Calculated properties

Within MACE-MPA-0 (machine-learned potential), PtCu5 in P-3m1, no. 164 is found to have a volume of 12.9 A^3/atom.

A two-dimensional (2D) nanosheet of Sn3PbO4 (+1.6% uniaxial strain in its plane, at right angles to a shortest lattice vector) was studied in DFT (PBEsol), where its nearest-neighbor distance averaged over all atoms equals 2.228 Å, its out-of-plane distance between the outermost atoms equals 2.418 Å, its minimum first-shell coordination distance d_min of Pb equals 2.334 Å, its maximum distance from Pb to its first-shell neighbors equals 2.334 Å and its lateral strain ε_lat (in-plane) equals 0.005 %.

Hf3ZrO8 in P-4m2 was studied in r2SCAN meta-GGA, where its unit-cell parameter a equals 3.571 Å, its c equals 10.38 Å, its calculated density equals 9.471 g/cm^3 and its nearest-neighbor distance averaged over all atoms equals 2.057 Å.

Within r2SCAN meta-GGA, Pb2CoGe2O7 in P-421m, no. 113 is found to have a magnetization M of 0.00 Bohr magnetons per atom.

Within B3PW91, S in P3121, no. 152 is found to have a calculated smallest valence-to-conduction band gap at the same k-point of 3.673 eV.

Mg5In in P-62m, no. 189 (-0.75% uniaxial strain along [0001]) was studied in DFT (PBE), where its mean strain normal to the load axis equals 0.239 %.

Ca3PtVO6 in R-3c, no. 167 was studied in PBE+U, where its magnetization M equals 0.00 Bohr magnetons per atom.

Ga7AlAs6Sb2 in Pm was studied in DFT (PBEsol), where its ⟨d_NN⟩ (As site, 4-fold coordination) equals 2.475 Å.

HgTe in P3221, no. 154 (+2% biaxial strain in the (0001) plane, other dimensions held) was studied in DFT (PBE), where its lowest optical phonon frequency at Γ (imaginary shown as negative) equals 17.87 cm-1.

AlPO4 in I-4 (-1.5% biaxial strain in the (001) plane) was studied in r2SCAN meta-GGA, where its unit-cell parameter a equals 4.922 Å, its c equals 7.436 Å, its calculated density equals 2.248 g/cm^3, its nearest-neighbor distance averaged over all atoms equals 1.563 Å, its minimum first-shell coordination distance d_min of P equals 1.528 Å and its maximum distance from P to its first-shell neighbors equals 1.528 Å. In the lab, unstrained AlPO4 (I-4) shows a = 4.85, c = 6.6 Å (diffraction). In the lab, unstrained AlPO4 (rhombohedral) shows a density of 2.56 g/cm³ (298 K).

Fe6Co5Ni in Cmmm, no. 65 was studied in r2SCAN meta-GGA, where its electronic DOS in a window of about ±0.4 eV centered on the Fermi energy equals 0.617 states/eV per atom, its spin polarization near the Fermi level equals -56.84 % and its max. atomic spin moment m_s equals 3.093 Bohr magnetons.

Within DFT-LDA, ordered W0.25Mo0.75Te2 in Imm2, no. 44 (+0.75% uniaxial strain along [001]) (remark: doubtful) is found to have an electron effective mass m* of 0.56 m_0.

Within DFT-LDA, ordered PbHf0.5Zr0.5O3 in P4/mmm, no. 123 (at 4 GPa) is found to have a ΔV/V_0 of -2.005 %.

Within mBJ, MnZnTe2 in Cm is found to have a max. atomic spin moment m_s of 4.223 Bohr magnetons.

Ta3VSe10 in Amm2, no. 38 (at 1.5 GPa) was studied in DFT (PBEsol) (remark: doubtful: the gap is so narrow that the bands may be crossed or inverted), where its calculated band gap equals 0.03 eV.

ordered Sn0.5Si0.5O2 in I41md, no. 109 (-0.5% uniaxial strain along [001]) was studied in PBE+D3(BJ), where its hole eff. mass (directional harmonic avg.) equals 1.495 m_0.

Y2InAl2N5 in R3m, no. 160 was studied in r2SCAN meta-GGA, where its hole eff. mass (directional harmonic avg.) equals 0.682 m_0.

arsenopyrite-type RuSbS (+1.5% uniaxial strain along [010]) was studied in PET-MAD-S 1.6 (machine-learned potential), where its E(ε) − E(0) equals 3.351 meV atom⁻¹ and its uniaxial stress (+ tensile, − compressive) equals 3.763 GPa.

Within AM05, GeTiO4 in P312 (-0.5% biaxial strain in the (0001) plane) is found to have an electron effective mass m* of 1.67 m_0.

Within vdW-DF2, Mg3CdZn4O8 in Pm (-1.2% biaxial strain in the (001) plane) is found to have a calculated smallest valence-to-conduction band gap at the same k-point of 1.727 eV.

hexagonal close-packed Al (-0.5% biaxial strain in the (0001) plane) was studied in EAM (force field), where its volume equals 16.9 A^3/atom. In experiments on unstrained Al (Fm-3m), the volume is 16.41 Å³/atom (diffraction).

Tl2CdGeTe4 in I-42m was studied in DFT (PBEsol), where its unit-cell parameter a equals 8.318 Å, its c equals 6.976 Å, its calculated density equals 7.598 g/cm^3, its nearest-neighbor distance averaged over all atoms equals 2.859 Å, its minimum first-shell coordination distance d_min of Ge equals 2.629 Å and its maximum distance from Ge to its first-shell neighbors equals 2.629 Å. In the lab, it shows a = 8.383, c = 7.077 Å (175 K, diffraction).

Within DFT (PBE), spinel ZnCr2S4 in Fd-3m is found to have a max. atomic spin moment m_s of 2.722 Bohr magnetons.

wurtzite GaP (-2% biaxial strain in the (10-10) plane) was studied in CHGNet 0.3.0 (machine-learned potential), where its E(ε) − E(0) equals 4.220 meV atom⁻¹ and its ⟨σ_∥⟩ (tension positive) equals -1.566 GPa.